Simulation summary

Crystal  Space group  System  Method  Remark  Result  measured
argutite (germanium oxide)  -  under biaxial strain of +1.5% in the (001) plane  GGA-PBEsol  -  S-wave velocity of the polycrystalline material 4.558 km s⁻¹; Debye characteristic temperature from elastic data 707.1 K  unstrained GeO2 (rutile, P42/mnm): transverse speed of sound 4.85 km/s (polycrystal); unstrained GeO2 (tetragonal, P42/mnm): Debye temperature 870 K
cadmium(II) selenide  P63/mmc  -  r²SCAN  -  cell volume per atom 23.4 A^3/atom  CdSe (P63mc): volume 28.05 Å³/atom (diffraction)
InGaNSb  R3m  -  GGA-PBEsol  doubtful  basal-plane ρe-ph at 300 K 39.37 μΩ·cm; e-ph resistivity at 300 K (I ∥ c) 78.93 μΩ·cm; dimensionless electron–phonon coupling λel-ph 0.428; electron mean free path at 300 K 8.679 nm  -
TaTi3C4  Pm-3m  -  GGA-PBEsol  -  formation enthalpy -0.91 eV/atom  -
Pt2In3  P-3m1  -  r²SCAN  -  cell volume per atom 20.1 A^3/atom  -
hexagonal diamond elemental silicon  P63/mmc  -  GW (G₀W₀@PBE)  -  calculated band gap 0.96 eV  band gap 1.2 eV (4-layer polytype, optical transmission)
WSi  Pm-3m  -  SevenNet-l3i5 (machine-learned potential)  -  cell volume per atom 14.3 A^3/atom  -
rock-salt LaSb  Fm-3m  -  GGA-PBE  -  cell volume per atom 35.1 A^3/atom  volume 34.35 Å³/atom (diffraction)